Simulation summary

Crystal  Space group  System  Functional  Volume [Å³ per atom]  lab value
NbSbAs₂O₈  Pc  no spin  r²SCAN+rVV10  12.8  -
Hf₂SnN MAX phase  P6₃/mmc  -  LDA  15.9  -
Gd₃MgO  Pm-3m  -  r2SCAN  23.3  -
Cd3MnTe4  I-42m  -  r2SCAN  34.3  -
AgZn₅  P-62m  -  r²SCAN+rVV10  14.3  -
Cu₂MgSiSe₄  Pmn2₁  -  HSE06+D3  21.2  volume = 21.98 Å³/atom (293 K, diffraction)
Sc₂TeS  R3m  -  r2SCAN  21.1  -
Sc₂HfN₂  R-3m  -  r2SCAN  14.1  -